Calculated properties

We ran HSE06 on Ba3CsI6 (P21/m) and found that its calculated E_g^dir is 0.57 eV.
When the (0 1 0) ZnAgKSiO4 surface (Pc) is calculated with r²SCAN, the ionization energy is 5.07 eV.
We ran r²SCAN on Pd6Au3H (Pmmn) and found that its formation enthalpy is -0.04 eV atom⁻¹.
We ran r²SCAN on Ni2Ba2GeP (C2/m) (remark: the magnetic order is undecided) and found that its maximum local moment m_max is 0.15 μ_B, its spontaneous magnetization is 0.00 T, its abs(P(E_F)) is 0.00 % and its lowest energy among non-FM spin configurations, referenced to FM is -1.5 meV per magnetic atom.
When PdBa2H4 (Pnma) is calculated with r2SCAN+rVV10, the mass density is 5.22 g/cm3 and the crystal binding energy relative to isolated atoms is 3.20 eV atom⁻¹.
When NiScAs (F-43m) is calculated with r2SCANh, the calculated E_g^dir is 1.74 eV, the calculated band-gap energy (incl. SOC) is 0.88 eV and the mass density is 6.14 g/cm3.
We ran HSE06 on Pb2ZrO6 (Pbcn) and found that its calculated E_g^dir is 2.19 eV.
We ran r²SCAN on the (01-11) Au14Ba13As14 surface (P-3) and found that its work function is 3.49 eV.
When rutile HfO2 (P42/mnm) is calculated with derived from the study of a defect (r2SCAN, against HSE06's band edges), and from the study of self-trapping (r2SCAN, with the carrier's self-interaction removed), the reaction energy for replacement of a hole by a proton is -1.54 eV.
When Cs4TaV2PN8 (I-42d) is calculated with r²SCAN, the electronic contribution to the dielectric constant from r2SCAN is 7.80.
We ran r²SCAN on the (1 0 2) AlMg2AgS4 surface (I-4) and found that its γ_surf is 0.63 J m⁻².
We ran r²SCAN on Zr7La8SrN16 (P-1) (temperature: 1300, phases: crystal) and found that its AIMD crystal volume at 1300 K is 15.74 Å3/atom.
We ran r²SCAN on Zr16Mg7Sc8Ba2C19 (P3m1) (remark: the magnetic order is undecided) and found that its maximum local moment m_max is 0.07 μ_B, its spontaneous magnetization is 0.01 T and its abs(P(E_F)) is 4 %.
We ran r²SCAN on KNa4CuP2 (R-3m) and found that its mean atomic volume is 23.1 Å3/atom.
When the (10-12) Hg8Mg9Br18 surface (P-3m1) is calculated with r²SCAN, the γ_surf is 0.10 J m⁻².
We ran the study of doping limits (r2SCAN+rVV10, against HSE06's band edges) on NaNbSe2 (P63/mmc) and found that its p-type Fermi-level pinning energy above the valence-band maximum is -2.69 eV and its n-type doping limit below the conduction band minimum is 0.56 eV.
We ran PBEsol on Bi2Pt5Sc (I4/mmm) and found that its mean atomic volume is 20.4 Å3/atom.
When VNb7O20 (Immm) (nonmagnetic calculation) is calculated with r²SCAN, the mean atomic volume is 13.9 Å3/atom.
We ran r²SCAN on Al10Mg3Ca3Te20 (R3) and found that its shear modulus of elasticity is 15 GPa and its E-modulus is 36 GPa.
We ran r²SCAN on the (10-19) Pt2Nb3B7 surface (P-3m1) and found that its γ_surf is 1.50 J m⁻².
When Sn3Ti4FeO16 (C2/m) is calculated with r2SCAN+U, the mean atomic volume is 11.1 Å3/atom.
We ran r2SCAN+U+rVV10 on manganese(II) hexafluoroarsenate (Mn(AsF6)2) (P21) and found that its shear modulus of elasticity is 11 GPa and its E-modulus is 28 GPa.
We ran r2SCAN+rVV10 on B1 rubidium bromide and found that its mean atomic volume is 40.1 Å3/atom. Experimentally, it has a volume of 40.65 Å³/atom (diffraction).
We ran r2SCAN+rVV10 on Nb3VO22S4 (P1) and found that its formation enthalpy is -2.03 eV atom⁻¹.
We ran r²SCAN on ZnMg4O5 (C2/m) and found that its formation enthalpy is -2.71 eV atom⁻¹.
When BiNaCs2O3 (P213) is calculated with HSE06, the calculated energy band gap is 3.83 eV.
When KSr2Si2PN6 (P21/c) is calculated with r²SCAN, the magnetic moment is 0.00 μB/atom.
We ran HSE06 on Al2YLuO6 (Pmn21) and found that its calculated E_g^dir is 7.70 eV and its calculated band-gap energy (incl. SOC) is 7.64 eV.
We ran r2SCAN+rVV10 on KNaSb(AsF6)F4 (P1) and found that its formation enthalpy is -2.66 eV atom⁻¹.
We ran band alignment (HSE06, as a correction to r2SCAN) on the (1 0 0) HfSr2SiO6 surface (Fm-3m) (remark: from the mean of two faces 2.3 eV apart; about 0.9 eV less on a face of like energy) and found that its HSE06 conduction band offset relative to GaN is 3.53 eV.
We ran r²SCAN on Ti4C3Sb2 (P-3m1) and found that its mass density is 5.74 g/cm3, its energy above the convex hull of competing phases is -12 meV atom⁻¹, its crystal binding energy relative to isolated atoms is 5.99 eV atom⁻¹ and its density of states at the Fermi energy is 0.18 per eV per atom.
We ran r2SCAN+rVV10 on Cs6SbTe5O11F7 (P1) and found that its mean atomic volume is 21.4 Å3/atom.